Crystal  Space group  Case  observed  Theory  Remark  Highest-frequency Γ mode without LO–TO splitting [cm⁻¹]
Ga4InBP6  P3m1, #156  -  -  r2SCAN  without LO-TO splitting  724
Au3PO4  P-3m1, #164  -  -  rVV10  without LO-TO splitting  878
ZrVBi  I4/mmm  -  -  r2SCAN  without LO-TO splitting  267
chalcopyrite cadmium germanium diarsenide  I-42d, #122  ε = +3% along [110], all other strain components zero  CdGeAs2 (I-42d): highest zone-centre phonon = 274 cm⁻¹ (at room temperature, by Raman scattering, on a slice of an ingot)  r2SCAN  without LO-TO splitting  254
AlCu2Mo  P4/mmm, #123  -  -  HSE06  without LO-TO splitting  375
AlZnCuTi  Pmmm, #47  keeping the TiAuZnAl lattice  -  PET-OMat-S (machine-learned potential)  without LO-TO splitting  293
Ni2Sr2Si5Ge  Amm2, #38  -  -  r2SCAN  without LO-TO splitting  346
AlRbBr6  P1, #1  -  -  PBEsol  without LO-TO splitting  403
Tl3SeCl  C2/m, #12  -  -  r²SCAN+rVV10  without LO-TO splitting  152
ZnCd2Se3  Cc, #9  -  -  r2SCAN  without LO-TO splitting  207
WZnSrO5  C2/c, #15  -  -  HSE06  without LO-TO splitting  942
NbTaTi2N4  P3m1, #156  -  -  PBEsol  without LO-TO splitting  655